With LDA, we obtain for a sheet of Sn2Ge2H a density of states within about 0.2 eV of the Fermi level of 0.021 states/eV per atom. Calculations on substitutional O on the N site (next to 4 In and 2 Y) in yttrium indium nitride YIn3N4 [Pm-3m] (1 in 16) with LDA (remark: doubtful) yield a density of states within about 0.4 eV of the Fermi level of 0.049 states/eV per atom. With RPBE, we obtain for SiCO4(110) surface [C222_1] (9.0 Å film) an ionization energy of 8.43 eV. Calculations on the (010) surface of Ag2CuSb [Pmn21] (10.3 Å film) with r2SCAN yield a work function of 4.52 eV. With r2SCAN, we obtain for the (11-20) surface of Sn2Si3C4Ge [P3m1] (5.2 Å film) a work function of 4.81 eV. Calculations on the lithium manganese niobium oxide LiMnNbO4 [P4_322] with PBE yield a lattice constant a of 6.154 Å and a lattice constant c of 8.695 Å. When LiMnNbO4 (P4322) is measured, a = 6.186, c = 8.531 Å (powder, X-ray diffraction). Calculations on the zinc gallium indium oxide Zn2GaIn3O8 [R-3m] with PBE yield a volume of 12.7 Å³/atom. With r2SCAN, we obtain for MoPAs(010) surface [Cmc2_1] (5.8 Å film) a density of states within about 0.2 eV of the Fermi level of 0.690 states/eV per atom. Calculations on η2-CuAl(100) surface (6.0 Å film) with PET-OMAD-S (machine-learned potential) yield a surface energy of 1.52 J/m2. Calculations on Ge2SnN4 [P21/m] with PET-MAD-S 1.6+D3(BJ) (machine-learned potential) yield a shear modulus (Hill average) of 58.23 GPa, a Young's modulus (Hill average) of 156.2 GPa and a highest zone-centre vibration of the computed cell of 903.1 cm⁻¹. With PBEsol, we obtain for substitutional Cd on the Sb site in copper manganese antimonide CuMnSb [I-4m2] (1 in 8) a lattice constant a of 4.241 Å, a lattice constant c of 5.889 Å, a mean distance from the doped site to its 4 nearest neighbours of 2.602 Å and a change in volume per atom of -0.752 %. With HSE06@PBE, we obtain for the zinc sulfide ZnS [P4_2/mnm] a calculated smallest direct gap of 3.449 eV. When ZnS (sphalerite, F-43m) is measured, the band gap is 3.6 eV. With WC, we obtain for a neutral native Mg interstitial in MgNa2SiO4 [Pc] (32-atom cell, from the pure elements) (remark: doubtful: it includes the strain energy of another functional's geometry) a defect formation energy of 3.20 eV. With PBE, we obtain for TiAlO3 [R3c] (remark: doubtful: it includes the strain energy of another functional's geometry) an energy of formation of -2.82 eV/atom. Calculations on an atomically thin sheet of niobium molybdenum rhenium sulfide NbMoReS6 [Cm] (2 layers) with PBE (remark: doubtful) yield an ionization energy of 5.34 eV. Calculations on Ga12Te9Se2S [P31m] with PBE+D3(BJ) (remark: doubtful) yield a mean electron mass of 0.12 m_e. With PBE, we obtain for PbGe2Si3C3Sn3 [Cm] an energy of formation of 0.58 eV/atom. Calculations on Ti substituting for Sc (site 2 of 2) in YSc2InN4 [I-4m2] (25% Ti) with HSEsol (remark: doubtful: the moment doesn't fit the electron count, so bands are partly filled on this k-mesh) yield a calculated widest gap near the Fermi level of 0.549 eV, a calculated gap between filled and empty levels of 0.000 eV, a net spin moment of the cell of 0.667 μB and a largest spin moment on one atom of 0.439 μB. Calculations on the (11-20) surface of CoNiGe2Si2 [R3m] (3.9 Å film) with PBEsol yield a density of states within about 0.2 eV of the Fermi level of 0.549 states/eV per atom. Calculations on Bi substituting for Te (site 1 of 3) in a sheet of Sb4S3Te3 (1 in 6) with RPBE yield a calculated widest gap near the Fermi level of 0.476 eV and a calculated gap between filled and empty levels of 0.000 eV. With LDA, we obtain for ZrNbCN [P4/mmm] a density of states within about 0.2 eV of the Fermi level of 0.361 states/eV per atom and a mean Fermi velocity of 7.793 10⁵ m/s. Calculations on Si3C2Ge [C2221] with PW91 (remark: doubtful: it includes the strain energy of another functional's geometry) yield an energy of formation of 0.17 eV/atom. With HSE06@PBE, we obtain for an atomically thin sheet of As2O3 [Fdd2] (3 layers) an electron affinity of 1.85 eV. Calculations on the neutral O vacancy (site 1 of 2) in ZnCdSiO4 [I2_12_12_1] (28-atom cell, from the pure elements) with r2SCAN+rVV10 (remark: doubtful: it includes the strain energy of another functional's geometry) yield a defect formation energy of 4.92 eV.